In experiments on C2HgN2 (I-42d) at ambient pressure, the volume is 20.90 Å³/atom (diffraction).
Q: What does PET-OMAD-S+D3(BJ) (machine-learned potential) give for C2HgN2 [I-42d] (at a pressure of 1.5 GPa)?
A: The cell volume per atom is 17.6 Å3/atom.

Task: estimate the DFT-PBEsol result for MoTa2VC2 [Pm].
Answer: cell volume per atom 12.6 Å3/atom